| crystal | symmetry | theory | result | measured |
|---|---|---|---|---|
| MnCr2O8 | C2/m | HSE06 hybrid DFT | calculated least direct gap 2.70 eV | - |
| Sn2Te2Se | Pnma | HSEsol | calculated least direct gap 0.27 eV; density 6.47 g/cm³; energy above competing phases 42 meV/atom | - |
| Li2GeO3 | Cmc21 | HSE06+D3 | calculated least direct gap 5.87 eV; calculated band gap with spin-orbit coupling 5.84 eV; density 3.66 g/cm³; energy above competing phases 44 meV/atom | optical gap = 6.0 eV, density = 3.53 g/cm³ (orthorhombic) |
| SnTiO4 | Cmmm | HSE06 hybrid DFT | calculated least direct gap 3.43 eV | - |
| Mg2Al2Po5 | P-3m1 | HSE06 hybrid DFT | calculated least direct gap 0.28 eV | - |
| Ga2TeS2 | I41md | HSE06 hybrid DFT | calculated least direct gap 3.12 eV; calculated band gap with spin-orbit coupling 2.87 eV | - |
| Ni3Th3Sb4 | I-43d | HSE06+D3 | calculated least direct gap 1.25 eV; density 10.81 g/cm³; energy above competing phases -223 meV/atom | - |
| Be3As2 | Ia-3 | HSE06 hybrid DFT | calculated least direct gap 1.24 eV | - |
| HfBaN2 | P4/nmm | HSE06 hybrid DFT | calculated least direct gap 2.31 eV; calculated band gap with spin-orbit coupling 2.20 eV | smallest direct gap = 2.18 eV (298 K, diffuse reflectance), band gap = 2.17 eV (polycrystal, optical absorption edge) |
| SrCd2Cl6 | P-31m | HSE06 hybrid DFT | calculated least direct gap 5.52 eV | - |
| BaLiSb | P63/mmc | HSE06 hybrid DFT | calculated least direct gap 1.45 eV | - |
| BaSr2As2O8 | R-3m | HSE06 hybrid DFT | calculated least direct gap 6.20 eV; calculated band gap with spin-orbit coupling 6.13 eV; density 5.19 g/cm³; energy above competing phases 11 meV/atom | - |